- Li5HCl4 [I4/mmm], +1% uniaxial strain along [110]: r²SCAN volume 15.4 Å3/atom
- Co6Sn5Al [Cmmm], +2.4% biaxial strain in the (010) plane: r²SCAN longest Co–X distance (X = first-shell neighbor) 3.273 Å, strain along the (010) plane normal -2.782 %
- CdPtSn [No. 216], on the lattice of MgPtSn: PBEsol K0 129 GPa
- Hf₂ZrNbS₈ [No. 156], -0.8% uniaxial strain along [1-100]: rev-vdW-DF2 average DOS within approximately ±0.4 eV of the Fermi level 0.237 states/eV per atom, E_strain 0.619 meV atom⁻¹, σ_uniaxial (tensile > 0) -1.090 GPa
- Ca₂Ga₂O₅ [No. 46], -1.2% uniaxial strain along [010]: r²SCAN computed lowest direct bandgap 2.973 eV
- Co₃Pb [No. 63]: PET-OMat-S (machine-learned potential) volume 14.3 Å3/atom
- palladium diselenide [No. 58]: PBEsol volume 20.1 Å3/atom [observed: PdSe2 (Pbca): volume 21.20 Å³/atom (diffraction)]
- YTaGa [No. 129]: PBEsol volume 21.1 Å3/atom
- C₄H₇I₂NTe₂ [No. 9]: PBEsol (remark: doubtful) conduction-band effective mass 1.89 m_e
- orthorhombic tridymite (silica) [No. 20], +3.6% shear strain between [001] and [100]: N12 E_strain 1.236 meV atom⁻¹, σ_shear 1.077 GPa
- Ga₂PAs [No. 164]: r²SCAN average DOS within approximately ±0.4 eV of the Fermi level 0.348 states/eV per atom
- MoCu₂ [No. 139]: r²SCAN ρ_calc 9.605 g/cm³, mean nearest-neighbour (NN) spacing 2.547 Å, lattice constant a 2.619 Å, c-axis lattice parameter 11.25 Å, Cu-site bond length averaged over the 12 nearest neighbours 2.610 Å